First-principles data

When monoclinic InGaO₃ is calculated with PBEsol, the calculated band gap is 1.18 eV. When it is measured, the band gap is 3.3 eV (β-Ga2O3 type, approximate). When CaCrO₄ (I4₁/amd) (+0.75% biaxial strain in the (001) plane) is calculated with revPBE, the volume is 14.9 Å³ per atom. In the lab, unstrained CaCrO4 (I41/amd) shows a volume of 13.89 Å³/atom (diffraction).